Calculated properties

Q: What does PET-OMAD-S (machine-learned potential) give for orthorhombic indium monosulfide?
A: The cell volume per atom is 23.1 Å³/atom.
In the lab, InS (Pnnm) shows a volume of 23.29 Å³/atom (diffraction).

Task: estimate the DFT (PBEsol) result for vacancy-ordered double perovskite cesium hexachloroplatinate in Fm-3m.
Answer: cell volume per atom 29.4 Å³/atom
Experiment gives it a volume of 29.35 Å³/atom (diffraction).

Task: estimate the DFT (PBE) result for wurtzite zinc selenide.
Answer: cell volume per atom 24.3 Å³/atom
In experiments on it, the volume is 22.39 Å³/atom (diffraction).

Task: estimate the EAM (force field) result for Fe2PdPtNi4 in Pmm2.
Answer: cell volume per atom 11.9 Å³/atom

Q: What does DFT (PBE) give for KCs3BrICl2 in P4/mmm?
A: The cell volume per atom is 48.1 Å³/atom.

Task: estimate the DFT-LDA result for MgSnZn2O4 in Cm (+1.5% uniaxial strain along [001]).
Answer: cell volume per atom 12.0 Å³/atom

Q: What does DFT (PBEsol) give for cubic bismuth ferrite?
A: The cell volume per atom is 11.0 Å³/atom.
Experiment gives BiFeO3 (R3c) a volume of 12.48 Å³/atom (diffraction).

Q: What does PET-OMat-S (machine-learned potential) give for FeZn5Te6 in P3m1?
A: The cell volume per atom is 29.5 Å³/atom.

Task: estimate the DFT (PBE) result for PbCd4Se5 in I4/mmm (at 3 GPa).
Answer: cell volume per atom 23.8 Å³/atom

Q: What does r²SCAN+rVV10 give for W3MoO12 in P4 (-2% biaxial strain in the (001) plane)?
A: The cell volume per atom is 12.9 Å³/atom.

Task: estimate the MACE-MPA-0 (machine-learned potential) result for α-diniobium carbide in Pnma (-0.8% uniaxial strain along [010]).
Answer: cell volume per atom 14.0 Å³/atom

Q: What does rigid-ion Morse (force field) give for barium titanate (BaTiO3) in Amm2 (remark: doubtful)?
A: The cell volume per atom is 12.8 Å³/atom.
As measured, it has a volume of 12.87 Å³/atom (diffraction).

Q: What does SevenNet-l3i5 (machine-learned potential) give for MgCuP in Pnma (+2% biaxial strain in the (100) plane)?
A: The cell volume per atom is 15.2 Å³/atom.

Q: What does PET-OMat-S (machine-learned potential) give for Li4AgCuSb2 in R3m?
A: The cell volume per atom is 17.2 Å³/atom.

Q: What does PBE+SOC give for Cd2SeTe in P-4m2 (-0.8% biaxial strain in the (001) plane)?
A: The cell volume per atom is 32.4 Å³/atom.

Q: What does PET-OMat-S+D3(BJ) (machine-learned potential) give for Sn3S5Se in P3m1?
A: The cell volume per atom is 23.2 Å³/atom.